ordered PtSe0.5S0.5 (space group No. 69), ε_[100] = -0.75%, uniaxial
functional: HSE06
atomic volume: 20.0 Å³ per atom

HfN4V3 (space group No. 139)
functional: GFN1-xTB (tight binding)
atomic volume: 8.5 Å³ per atom

Pt2SSe2Te (space group P3m1)
functional: vdW-DF3-opt2
atomic volume: 20.9 Å³ per atom

Al3AsSb2 (space group No. 119), ε_[001] = +3%, uniaxial
functional: r2SCAN
atomic volume: 27.5 Å³ per atom

HfInIrPd (space group No. 216)
functional: PET-OMAD-S (machine-learned potential)
atomic volume: 17.0 Å³ per atom

iridarsenite (As2Ir)
functional: PBEsol
atomic volume: 17.5 Å³ per atom
experiment: volume 17.34 Å³/atom (diffraction)

GaMn2W (space group No. 123)
functional: MACE-MPA-0 (machine-learned potential)
atomic volume: 13.1 Å³ per atom

CdCu2GeS2Te2 (space group No. 42)
functional: LDA
atomic volume: 22.6 Å³ per atom

GaSc3Zn2 (space group No. 164), (0001) biaxial strain, ε = -0.8%
functional: r2SCAN
atomic volume: 18.3 Å³ per atom

Li2MgSiTe4 (space group No. 121), ε_[100] = +2%, uniaxial
functional: PBEsol
atomic volume: 29.7 Å³ per atom

SnSiGe5C (space group Pm)
functional: PBEsol
atomic volume: 20.4 Å³ per atom

AlGaIn2P4 (space group No. 8)
functional: PET-OMat-S (machine-learned potential)
atomic volume: 23.6 Å³ per atom

F3HSi (space group No. 36), at 6 gigapascals
functional: vdW-DF-cx
atomic volume: 10.2 Å³ per atom

HfNiBi (space group F-43m), +1.5% biaxial strain in the (110) plane
functional: r2SCAN
atomic volume: 20.3 Å³ per atom

CuMoNi (space group No. 107)
functional: AM05
atomic volume: 12.3 Å³ per atom

NiRuZnZr (space group No. 216)
functional: HSE06
atomic volume: 14.6 Å³ per atom

Ba4BrCl3Se2 (space group No. 8)
functional: r²SCAN+SOC
atomic volume: 35.2 Å³ per atom

AlC2GeNb4 (space group No. 187)
functional: r2SCAN
atomic volume: 14.5 Å³ per atom

ZnLaAg2 (space group R-3m)
functional: PET-OMAD-S (machine-learned potential)
atomic volume: 22.1 Å³ per atom

AlIn4N4Sb (space group No. 160)
functional: optB88-vdW
atomic volume: 18.5 Å³ per atom

MoPt2-type CrNi2
functional: LDA
atomic volume: 10.2 Å³ per atom

Pb3O4 (space group Pbam), +3% uniaxial strain along [010]
functional: LDA
atomic volume: 16.0 Å³ per atom
experiment: unstrained Pb3O4 (P42/mbc): volume 18.20 Å³/atom (293 K, diffraction)

Cd3HgSe6Zn2 (space group No. 8)
functional: r2SCAN
atomic volume: 26.7 Å³ per atom

CoSiTa4 (space group No. 97)
functional: HSE06
atomic volume: 15.6 Å³ per atom